Cd4MgHgSe4Te2 (space group #25), 4.5 GPa / DFT (r2SCAN) / calculated smallest direct gap: 0.925 eV
LaLuO3 (space group Pm-3m) / PBE0@PBE / calculated smallest direct gap: 4.994 eV [expt.: LaLuO3 (Pnma): optical gap = 5.6 eV (at an unstated temperature, on a single crystal)]
CdZn5Se2Te4 (space group #156) / MVS / calculated smallest direct gap: 1.631 eV
Sb2SeO6 (space group Ccce) / TASK / calculated smallest direct gap: 2.410 eV
GaIn3P2Sb2 (space group #38) / r2SCAN+SOC (remark: doubtful: the gap is so narrow that the bands may be crossed or inverted) / calculated smallest direct gap: 0.030 eV
InZnI3 (space group C2/m) / vdW-DF / calculated smallest direct gap: 2.798 eV
Cs2La2TeSe3 (space group #156), +3% (11-20) biaxial strain / hybrid DFT (HSE06) / calculated smallest direct gap: 2.686 eV / hole mass (harmonic mean over directions): 0.657 m_e / energy relative to the unstrained cell: 12.06 meV/atom / mean in-plane stress, positive in tension: 1.675 GPa
Cs2CeBr6 (space group #164) / hybrid DFT (HSE06) / calculated smallest direct gap: 2.763 eV / shear modulus (Hill average): 3.17 GPa / Young's modulus (Hill average): 8.45 GPa / elastic constant C11: 18.76 GPa / elastic constant C12: 6.65 GPa / elastic constant C13: 3.85 GPa